crystal  symmetry  case  method  calculated band gap Eg [eV]  expt.
Al2WMo  C2/m  +2% biaxial strain in the (001) plane  DFT (PBE)  0.00  -
tetragonal MgSc₂Ga₂  P4/mbm  +1.5% biaxial strain in the (001) plane  DFT (PBEsol)  0.00  -
cubic AlF₃  -  -2% biaxial strain in the (001) plane  HSE06@PBE  10.32  unstrained AlF3 (R-3c): band gap = 11.0 eV (approximate value)
rock-salt SrTe  -  -  GW (G0W0 from PBE)  2.95  smallest direct gap = 3.6 eV (optical spectroscopy)
cubic Ba₄TeSe₃  Pm-3m  -  HSE06@PBE  2.59  -
InTaAs2Cl2  Pm  -  HSE06 hybrid DFT  0.00  -
cubic CsKAgLaCl₆  F-43m  -  DFT (PBE)  3.46  -
rhombohedral In₄Al₄P₄Sb₃As  R3m  -  HSE06@PBE  0.79  -
hexagonal WSeTe  P-6m2  +2% biaxial strain in the (0001) plane  PBE0@PBE  1.56  -
hexagonal PbGe  P6₃mc  -  DFT-LDA  0.00  -
rock-salt ZnO  Fm-3m  -  PBE+D3(BJ)  0.88  ZnO (P63mc): band gap = 3.4 eV
rhombohedral In₂Ga₃SbAs₄  R3m  -  DFT-LDA  0.00  -